formula; space group; case; theory; remark; mean atomic volume [Å³/atom]; observed
O4SiW; Pnc2; -; PET-MAD-S 1.6 (machine-learned potential); -; 9.2; -
ordered GaTe0.5Se0.5; P-6m2; -; DFT-LDA; -; 26.1; -
rhodochrosite (MnCO3); R-3c; -; DFT (r2SCAN); -; 10.2; volume 10.29 Å³/atom (295 K, diffraction)
GeOSe; P2_13; -; SevenNet-l3i5 (machine-learned potential); -; 15.1; -
CsCl-type AlPt; -; -; PET-OMat-S (machine-learned potential); -; 14.8; -
Co8IrRh; P3m1; (0001) biaxial strain, ε = +0.75%; DFT (PBE); -; 11.9; -
A-type lanthanum sesquioxide; -; -; DFT (PBEsol); -; 15.9; La2O3 (Ia-3): volume 18.62 Å³/atom (diffraction)
Ca3O4Zn; P4/mmm; -; DFT (PBEsol); -; 12.6; -
Ga2Al2P3As; Pm; +1.2% biaxial strain in the (100) plane; rSCAN; -; 21.5; -
Sr2CaSn3O9; P4/mmm; at 4.5 GPa; DFT (PBE); -; 13.6; -
wurtzite InN; P63mc; +0.75% biaxial strain in the (0001) plane; LAK; -; 16.4; unstrained InN (P63mc): volume 15.39 Å³/atom (diffraction)
ordered Na0.5Li0.5Te0.25Se0.75; P3m1; -; DFT (PBEsol); -; 23.2; -
NbSi4TiZr2; Pmm2; -; DFT (PBEsol); -; 16.2; -
ordered ZnSe0.5Te0.5; P3m1; -; DFT-LDA; -; 24.0; -
C7PbSi6; R3m; (0001) biaxial strain, ε = -1.5%; PET-MAD-S 1.6 (machine-learned potential); -; 11.1; -
Ga2InN6Sc3; C2/m; C2/m ordered phase, 40% dissimilar pairs; DFT (PBEsol); -; 10.9; -
AgF6Ge; P-1; -; DFT-LDA; doubtful; 11.7; -
CoMnNiPd; P4mm; -; DFT (PBEsol); -; 12.3; -
Cd3ZnS4; Pm; -; PET-MAD-S 1.6 (machine-learned potential); -; 23.8; -
Si4VW; C2/m; (001) biaxial strain, ε = +1%; DFT (PBE); -; 13.5; -
Zr3CN2; P-3m1; -0.75% biaxial strain in the (11-20) plane; DFT (PBEsol); -; 12.0; -
Nb3WNi4Si4; Pm; -2.4% biaxial strain in the (001) plane; DFT-LDA; -; 12.5; -
La3FeSnO8; Cmcm; -; PBE+U; -; 15.4; -
scheelite-type hafnium germanate; -; -; DFT (r2SCAN); -; 10.3; volume 10.34 Å³/atom (diffraction)